MgBe2Te3 (space group Cc) by PBEsol => calculated band gap 1.92 eV
BaTlSb (space group P63mc), (10-10) surface, 8.4 Å film by HSE06 => calculated band gap 0.58 eV
D024 ZrPd3(0001) slab, 11.5 Å thick by r2SCAN => electronic density of states near the Fermi level (within about 0.2 eV) 0.193 states/eV per atom
V2Pd5 (space group C2/c) by MEAM (force field) => arithmetic mean of the Voigt and Reuss shear moduli 59.44 GPa, E_Hill 163.1 GPa, ν_H 0.372, longitudinal wave velocity of the polycrystalline aggregate 5.306 km/s, isotropic aggregate V_S 2.396 km/s, θ_D from the mean sound velocity 329.7 K
barium gallate (BaGa2O4) (space group Cc), Sn_Ga center (site 1 of 2), substituted fraction x = 1/8 by optB88-vdW (remark: doubtful: it includes the strain energy of another functional's geometry) => energy of substitution 1.96 eV
MgCu2SiS2Se2 (space group C2), As_S center, substituted fraction x = 1/8 by r2SCAN => a-axis length 11.95 Å, lattice constant b 5.535 Å, lattice parameter c 5.542 Å, average nearest-neighbor distance at the 4-coordinate dopant site 2.378 Å, volume change per atom 1.109 %
In5AlAs4Sb2 (space group P1), As_In (q = 0) center (site 1 of 5), 24-atom cell, μ_i = μ_i(pure element) by LDA (remark: doubtful: it includes the strain energy of another functional's geometry) => E_f 1.56 eV
Bi4Si3O12 (space group I-43d) by N12-SX => calculated largest E_g near the Fermi energy 5.625 eV, calculated energy gap between occupied and unoccupied states 5.625 eV; vs experimental value: optical gap 4.35 eV (single crystal, transmission cut-off wavelength)
PtCu3 (space group Pm-3m), Mo_Cu center, substituted fraction x = 1/24 by r2SCAN => electronic density of states near the Fermi level (within about 0.4 eV) 0.375 states/eV per atom
Ba3Sr2Ca (space group Cmmm), Ba_Sr (q = 0) center, 24-atom cell, μ_i = μ_i(pure element) by r2SCAN => E_f -0.02 eV
tiemannite (mercury selenide), Ti_Hg center, substituted fraction x = 1/16 by SevenNet-0 (machine-learned potential) => energy of substitution -2.00 eV
SrTi2Nb2O6 (space group P4/mmm), V_O (q = 0) center (4-fold site), 33-atom cell, μ_i = μ_i(pure element) by r2SCAN => E_f 6.53 eV
ZrRhAu (space group I4mm) by PET-OMAD-S (machine-learned potential) => elastic stiffness constant C44 61.68 GPa, ν_H 0.399
Nb8Fe (space group Fmmm), (010) surface, 14.5 Å film by MEAM (force field) => surface energy 2.53 J/m2
ordered Hf0.5Ti2.5VN2 (space group Pm), Vac_Ti (q = 0) center (site 3 of 5), 36-atom cell, μ_i = μ_i(pure element) by rev-vdW-DF2 (remark: doubtful: it includes the strain energy of another functional's geometry) => E_f 3.88 eV
ferroelectric lithium tantalate (space group R3c), Ca_Li center, substituted fraction x = 1/8 by r2SCAN (remark: doubtful) => total spin magnetic moment of the cell 0.214 μB, maximum local spin moment 0.048 μB
Ca2Rh (space group I4/mcm), (101) surface, 11.5 Å film by PET-OMat-S (machine-learned potential) => surface energy 0.61 J/m2
TiWCo4Ru2Al4 (space group Pmm2) by PBEsol => electronic density of states near the Fermi level (within about 0.4 eV) 0.574 states/eV per atom, near-E_F spin polarization 16.95 %, maximum local spin moment 0.925 μB, mixing enthalpy with respect to Pmmm TiWRu6Al4 and Pmmm TiWCo6Al4 0.782 meV per atom
ordered ZrPdAgIn0.5Al0.5 (space group P-4m2), Al_Zr (q = 0) center (14-fold site), 32-atom cell, μ_i = μ_i(pure element) by PET-MAD-S 1.6 (machine-learned potential) => E_f 0.77 eV
Zr3RhPd2Al3(10-10) slab (space group P-62m), 6.2 Å thick by BEEF-vdW (remark: doubtful: it includes the strain energy of another functional's geometry) => surface energy 1.94 J/m2
LaLuCu2O2Se2 (space group P4mm), V_La (q = 0) center, 32-atom cell, μ_i = μ_i(pure element) by r²SCAN+D3(BJ)-ATM => E_f 8.99 eV
CaCuAs(11-20) slab (space group P-6m2), 6.1 Å thick by LDA => vacuum work function 3.95 eV
NiAs-type aluminum phosphide (space group P6_3/mmc), B_Al center, substituted fraction x = 1/18 by r2SCAN => energy of substitution 2.30 eV
α-sodium antimony disulfide(001) slab, 11.3 Å thick by HSE06 => calculated lowest direct band-gap energy E_dir 1.521 eV; vs experimental value: NaSbS2 (alloy, Fm-3m): smallest direct gap 2.0 eV (film, optical absorption)
Ca2RuGa (space group R3m) by HSE03 => electronic density of states near the Fermi level (within about 0.4 eV) 0.576 states/eV per atom
Al3B4N6As (space group R3m), P_N center (site 1 of 6), 16.7% P-doped by vdW-DF => electronic density of states near the Fermi level (within about 0.4 eV) 0.035 states/eV per atom
CaCu4Zn4 (space group I4/m), (100) surface, 8.2 Å film by r2SCAN => electronic density of states near the Fermi level (within about 0.2 eV) 0.314 states/eV per atom
La2Zn7Ga (space group P-4m2), V_Zn (q = 0) center (site 2 of 5), 30-atom cell, μ_i = μ_i(pure element) by PBEsol => E_f 1.13 eV
gallium(III) sulfide (Ga2S3) (space group Cmc2_1), atomically thin sheet, 1 monolayer by HISS (remark: doubtful) => conduction-band effective mass 0.64 m₀
UWO4F4, atomically thin sheet by HSE06 (remark: doubtful: the cell and its end members may not have kept one structure) => alloy formation energy referenced to the corresponding UO2F2 and WO2F2 sheets 4.267 meV per atom
BaSr2Fe2SnO9 (space group P-3m1) by PBEsol (remark: doubtful: the cell and its end members may not have kept one structure) => mixing enthalpy with respect to P-3m1 Sr3Fe2SnO9 and P-3m1 Ba3Fe2SnO9 5.977 meV per atom
MnAlSi(110) slab (space group I4mm), 6.4 Å thick by PBEsol => surface energy 2.03 J/m2